{"formula": "LuZnPO", "sg": "R-3m, No. 166", "xc": "r2SCAN-L", "remark": "doubtful: it includes the strain energy of another functional's geometry", "formation energy from the elements [eV atom⁻¹]": -1.97}
{"formula": "NaLi3Sr2Se4", "sg": "Cm", "xc": "DFT (PBEsol)", "static dielectric constant κ": 9.9}
{"formula": "ordered Cs0.5K0.5LiSe", "sg": "P4mm, No. 99", "xc": "mBEEF", "mean atomic volume [Å^3/atom]": 27.6}
{"formula": "ZrTaAlC", "sg": "P63mc, No. 186", "xc": "PET-OMat-S (machine-learned potential)", "formation energy from the elements [eV atom⁻¹]": -0.64}
{"formula": "Ag3NbSeTe3", "sg": "R3m", "case": "on the lattice of K3NbSeTe3", "xc": "HLE17", "calculated bandgap [eV]": 1.29}
{"formula": "Ba2SrS3", "sg": "P-3m1, No. 164", "xc": "optB88-vdW", "mean atomic volume [Å^3/atom]": 30.8}
{"formula": "ordered K0.5Rb0.5IBr0.5Cl0.5", "sg": "P1, No. 1", "xc": "HISS", "calculated bandgap [eV]": 3.47}
{"formula": "Fr2AgGaF6", "sg": "Fm-3m, No. 225", "case": "biaxially strained by +1.5% in the (111) plane, cell otherwise fixed", "xc": "PET-MAD-S 1.6 (machine-learned potential)", "remark": "without LO-TO splitting", "highest optical phonon frequency at Γ [cm⁻¹]": 460}
{"formula": "PtNiCuAl3", "sg": "P3m1, No. 156", "case": "ε_[1-100] = +2.4%, uniaxial", "xc": "vdW-DF-C09", "density of electronic states g(E) within roughly 0.2 eV on either side of the Fermi level [states/eV per atom]": 0.255, "tension-positive uniaxial stress [GPa]": 3.067}
{"formula": "ordered Cs2Te0.5Se0.5", "sg": "P4/mmm, No. 123", "xc": "vdW-DF3-opt2", "remark": "without LO-TO splitting", "highest optical phonon frequency at Γ [cm⁻¹]": 96}
{"formula": "HfMo", "sg": "Cmme, No. 67", "xc": "PBEsol+DMFT", "calculated bandgap [eV]": 0.00}
{"formula": "NbMoN", "sg": "P31m, No. 157", "xc": "r2SCAN meta-GGA", "e-ph resistivity at 300 K (I ∥ ab) [uOhm cm]": 83.95, "phonon-limited electrical resistivity ρ_c at 300 K [uOhm cm]": 56.27, "dimensionless electron–phonon coupling λ_el-ph": 0.766, "electronic mean free path at T = 300 K [nm]": 2.257}
{"formula": "VMnAl2", "sg": "F-43m", "case": "-3% uniaxial strain along [110]", "xc": "optB86b-vdW", "strain energy per atom [meV per atom]": 5.799, "tension-positive uniaxial stress [GPa]": -4.692}
{"formula": "Ti2MoAl2", "sg": "C2/m, No. 12", "xc": "PET-MAD-S 1.6 (machine-learned potential)", "K_0 [GPa]": 128}
{"formula": "AcLaTl2Se3S", "sg": "Pm", "xc": "MACE-MPA-0 (machine-learned potential)", "Hill-averaged shear modulus G_H [GPa]": 16.22, "Young's modulus E in the Hill approximation [GPa]": 40.68, "maximum zone-centre phonon frequency ω_max of the modelled cell [cm⁻¹]": 197.3, "E_mix (ref. AcLaTl2Se4 and AcLaTl2S4, both P2/m) [meV per atom]": 2.016, "Voigt-Reuss-Hill Poisson ratio ν_VRH": 0.254, "aggregate compressional wave velocity V_P [km s⁻¹]": 2.758}
{"formula": "TiCu2Ir", "sg": "Pmm2", "xc": "DFT-LDA", "density of electronic states g(E) within roughly 0.2 eV on either side of the Fermi level [states/eV per atom]": 0.558, "average v_F [10⁵ m/s]": 3.420}
{"formula": "BaPd2", "sg": "P6/mmm", "xc": "r2SCAN meta-GGA", "Debye temperature (elastic) [K]": 192.4}
{"formula": "AlBAs2", "sg": "P-4m2, No. 115", "case": "-1.5% biaxial strain parallel to (001)", "xc": "RS-DDH", "calculated smallest valence-to-conduction band gap at the same k-point [eV]": 1.204}
{"formula": "WOI4", "sg": "I4/m, No. 87", "xc": "vdW-DF2", "mean atomic volume [Å^3/atom]": 35.3}
{"formula": "Li3Ti3Ir3SnSi2", "sg": "Imm2, No. 44", "xc": "AM05", "remark": "doubtful", "directional harmonic mean hole mass ⟨1/m_h*⟩⁻¹ [m₀]": 0.856}
{"formula": "GaBNAs", "sg": "P-6m2, No. 187", "xc": "r2SCAN+D3(BJ)", "remark": "doubtful: two programs disagree under rev-vdW-DF2", "unit cell dimension c [Å]": 6.910}
{"formula": "Zr2RuZn", "sg": "P4/mmm", "xc": "r2SCAN meta-GGA", "volumetric mass density [g cm⁻³]": 8.108, "average nearest-neighbor distance [Å]": 2.840, "unit-cell parameter a [Å]": 3.276, "unit cell dimension c [Å]": 6.657, "mean distance between the zirconium site and the 14 closest atoms [Å]": 3.042}
{"formula": "KPbIrH6", "sg": "P3m1, No. 156", "xc": "TASK", "calculated bandgap [eV]": 2.88}
{"formula": "K2BaTa2O7", "sg": "I4/mmm", "xc": "HSE06 hybrid DFT", "calculated smallest valence-to-conduction band gap at the same k-point [eV]": 3.940}
{"formula": "stannite-type Cu2MnGeSe4", "xc": "r2SCAN meta-GGA", "unit-cell parameter a [Å]": 5.680, "unit cell dimension c [Å]": 11.06, "volumetric mass density [g cm⁻³]": 5.308, "average nearest-neighbor distance [Å]": 2.422, "mean Cu–neighbor distance (4 nearest neighbors) [Å]": 2.403, "experiment": "Cu2MnGeSe4 (orthorhombic, Pmn21): density 5.29 g/cm³ (calculated from lattice parameters)"}
{"formula": "Ga5Al2As4Sb3", "sg": "R3m, No. 160", "case": "biaxially strained by -1.5% in the (10-10) plane, cell otherwise fixed", "xc": "SevenNet-0 (machine-learned potential)", "lowest ω_opt(Γ) (< 0 if imaginary) [cm⁻¹]": 21.22}
{"formula": "Cd4ZnO5", "sg": "I4", "xc": "HSE06 hybrid DFT", "formation energy from the elements [eV atom⁻¹]": -1.09}
{"formula": "CrB-type WB", "xc": "DFT (PBEsol)", "K_0 [GPa]": 361, "experiment": "WB (I41/amd): bulk modulus 381 GPa (powder, radial X-ray diffraction in a diamond anvil cell to 36 GPa)"}
{"formula": "GaBP2", "sg": "P-4m2, No. 115", "xc": "r2SCAN+rVV10", "calculated bandgap [eV]": 0.66}
{"formula": "SrMg4InPd2", "sg": "Immm, No. 71", "xc": "optB88-vdW", "density of electronic states g(E) within roughly 0.4 eV on either side of the Fermi level [states/eV per atom]": 0.495}
{"formula": "HgP2", "sg": "Pna21", "xc": "MS-PBEl", "mean atomic volume [Å^3/atom]": 23.2}
{"formula": "LuAl2Ga2N5", "sg": "R3m, No. 160", "xc": "MGGAC", "directional harmonic mean hole mass ⟨1/m_h*⟩⁻¹ [m₀]": 0.750}